compound & space group & system & measured & theory & remark & work function [eV] \\
\hline
Pd$_2$Au$_2$Al & I4/mmm & (110) surface plane, 8.2 Å film & - & r2SCAN meta-GGA & - & 4.9 \\
IrSi & P2$_1$/c & (010) surface plane, 6.8 Å film & IrSi (Pnma): work function 5.08 eV (photoemission in UHV) & BEEF-vdW & - & 5.0 \\
CuBiO$_3$ & - & (100)-oriented slab, about 10 Å thick (on the ordered crystal's own axes) & - & r2SCAN meta-GGA & - & 5.7 \\
MgZrPtPd & F$\bar{4}$3m & (110) surface plane, 6.9 Å film & - & GGA-PBEsol & - & 4.1 \\
SrIr$_4$Ga$_2$Ge$_4$ & I$\bar{4}$2m & (001) surface plane, 13.4 Å film & - & HISS & - & 4.9 \\
Pd$_5$Cu$_4$ & I4/mmm & (110) surface plane, 17.0 Å film & - & r2SCAN meta-GGA & - & 4.9 \\
Sc$_5$FeZn$_4$ & P4/mmm & (110) surface plane, 9.1 Å film & - & r2SCAN meta-GGA & doubtful & 3.7 \\
trigonal BaSi2 & P-3m1 & (10-11) surface, 11.6 Å film & - & HSE06 hybrid DFT & - & 2.9 \\
SrRhZnIn & R3m & (11$\bar{2}$0) surface plane, 6.6 Å film & - & GGA-PBEsol & - & 3.5 \\
Ir3Cu2 & R-3m & (10-11) surface, 4.6 Å film & - & r2SCAN meta-GGA & doubtful: the cells may differ in a second way, such as a distortion that only some of them made, so their differences needn't come from the stated change & 5.1 \\
SrPdZnGa2 & I-4m2 & (100) surface, 4.4 Å film & - & GGA-PBEsol & - & 3.4 \\
Nb$_2$Rh$_2$InSb & I$\bar{4}$2d & (110) surface plane, 8.7 Å film & - & rVV10 & - & 4.4 \\
BaPdAgZn & R3m & (11$\bar{2}$0) surface plane, 6.7 Å film & - & r2SCAN meta-GGA & - & 3.1 \\
NbZnGa & P4/nmm & (100) surface plane, 7.3 Å film & - & r²SCAN+SOC & - & 4.5 \\
Y$_2$CuGa & - & (110)-oriented slab, about 7 Å thick & - & rev-vdW-DF2 & - & 3.8 \\
InNiO3 & Pnma & (001) surface, 10.2 Å film & - & BEEF-vdW & - & 6.0 \\
1T-PdSe2 & P-3m1 & (11-20) surface, 7.5 Å film & PdSe2 (puckered pentagonal layered, Pbca): work function 4.88 eV (film, 20 layers, Kelvin probe force microscopy) & HSE06 hybrid DFT & - & 4.9 \\
YIrPtSi$_2$ & P4/nmm & (100) surface plane, 8.2 Å film & - & HSE06 hybrid DFT & - & 4.5 \\
Nb$_5$Ga$_3$ & I4/mcm & (101) surface plane, 4.5 Å film & - & BEEF-vdW & - & 4.3 \\
SrCuSn$_2$ & - & (001)-oriented slab, about 9 Å thick & - & r2SCAN meta-GGA & - & 3.9 \\
C49 HfGe$_2$ & - & (100) surface plane, 7.6 Å film & - & HSE06 hybrid DFT & - & 4.7 \\
Y$_2$NiGe & - & (010)-oriented slab, about 8 Å thick (on the ordered crystal's own axes), with Fe for the outermost Ni & - & GGA-PBEsol & - & 3.5 \\
VTeSe$_4$ & - & substitutional antimony impurity at the selenium site (site 2 of 2) in a sheet, 1 in 24 & - & GGA-PBEsol & - & 5.0 \\
RhCo3Pt & - & (11-20) film, about 8 Å thick, with Ir for the outermost Rh & - & r2SCAN meta-GGA & - & 4.8 \\
La$_3$GeS$_2$ & Immm & (010) surface plane, 8.9 Å film & - & GGA-PBEsol & - & 2.9 \\
HfCoSi$_2$ & Cmcm & (001) surface plane, 7.8 Å film & - & TASK & - & 4.1 \\
Sc$_2$CuGe$_2$ & C2/m & (010) surface plane, 6.0 Å film & - & GGA-PBEsol & - & 4.0 \\
VNiGa & P6$_3$/mmc & (11$\bar{2}$0) surface plane, 6.2 Å film & - & r2SCAN meta-GGA & - & 5.0 \\
AuInBi & P6$_3$mc & (11$\bar{2}$0) surface plane, 4.5 Å film & - & rMS-RPBEl & - & 4.0 \\
CaYS2 & - & (110) film, about 11 Å thick ({100} on the underlying cubic axes), with Sr for the outermost Ca & - & GGA-PBEsol & doubtful & 1.9 \\
ScNiCu & Cmcm & (100) surface plane, 7.9 Å film & - & HSEsol & - & 4.0 \\
ZrRuSb & F$\bar{4}$3m & (110) surface plane, 19.9 Å film & - & HISS & - & 3.9 \\